r2SCAN run on rhombohedral PbCdI₄ (space group R3̄m, #166), neutral iodine vacancy (V_I) (next to 3 Cd), 24-atom host supercell (remark: doubtful: the moment doesn't fit the electron count, so bands are partly filled on this k-mesh) finished: net spin magnetic moment per cell = 0.778 μ_B, largest local spin magnetic moment μ_spin = 0.068 μ_B
MACE-MPA-0 (machine-learned potential) run on rhombohedral ZrTaC₂ (space group R3̄m, #166), (112̄0) slab, 6.4 Å thick film finished: specific surface energy = 2.9 J m-2
PBE run on Pb3SnSeTe3 (space group P4/mmm), Bi substituting for Se, 1 in 4 finished: substitution energy E_sub = 1.6 eV
PBE run on trigonal MgHgZnTe₃ (space group P3m1, #156) finished: formation enthalpy = -0.5 eV per atom
PBEsol run on cubic K₄I₃Cl (space group Im3̄m, #229) finished: average electronic part of the relative permittivity = 3.204, zero-frequency electronic refractive index (directional average) = 1.790, birefringence (n_e − n_o) = 0.000
r2SCAN run on orthorhombic SrCu₂O₃ (space group Cmmm, #65) finished: unit-cell edge length a = 3.927 Å, b lattice parameter = 11.48 Å, cell parameter along the c axis = 3.512 Å, D_calc = 5.512 g/cm3, average nearest-neighbor distance ⟨d_NN⟩ = 2.013 Å, closest atom–atom distance = 1.889 Å; vs observed: a = 3.931, b = 11.563, c = 3.493 Å (powder, diffraction, on the paper's own axes)
MACE-MPA-0 (machine-learned potential) run on ZrTiSi4 (space group Amm2), (010) surface, 5.4 Å film finished: specific surface energy = 2.0 J m-2
PBEsol run on Y2Sc3N5 (space group C2/m), neutral N vacancy (next to 2 Sc and 4 Y), 30-atom cell, from the pure elements finished: E_form = 3.3 eV
PBEsol run on orthorhombic Nb₂VSi₆ (space group C222, #21), (0 0 1) slab, 13.0 Å thick film finished: specific surface energy = 2.4 J m-2
PET-OMat-S (machine-learned potential) run on orthorhombic PbSnS₂ (space group Amm2, #38), neutral lead vacancy (V_Pb), supercell size: 24 atoms, reference: pure elements finished: E_form = 1.8 eV
GFN1-xTB (tight binding) run on orthorhombic SiC (space group Imm2, #44), neutral carbon vacancy (V_C), biaxial ε_∥ = -3% on (110), 32 atoms/cell finished: computed E_gap (HOMO-LUMO) = 0.344 eV
PBEsol run on aurostibite (AuSb₂), (0 0 1) slab, 10.0 Å thick film finished: vacuum work function = 4.3 eV
PET-MAD-S 1.6 (machine-learned potential) run on trigonal SrGaGeH (space group P3m1, #156), lanthanum dopant on a strontium site (La_Sr), 1/9 substitution finished: substitution energy E_sub = -0.4 eV
PBE run on orthorhombic SiGe (space group Pmm2, #25), (0 1 0) slab, film thickness: 13.9 Å, termination: H finished: E_vac − E_CBM = 3.5 eV
PBEsol run on WMoO6 (space group P4/nmm), Nb substituting for W, 1 in 4 (remark: doubtful: the moment doesn't fit the electron count, so bands are partly filled on this k-mesh) finished: net spin magnetic moment per cell = 0.528 μ_B, largest local spin magnetic moment μ_spin = 0.062 μ_B
RPBE+D3 run on rhombohedral Li₄Mg₂AuGa (space group R3m, #160) (remark: doubtful: it includes the strain energy of another functional's geometry) finished: formation enthalpy = -0.5 eV per atom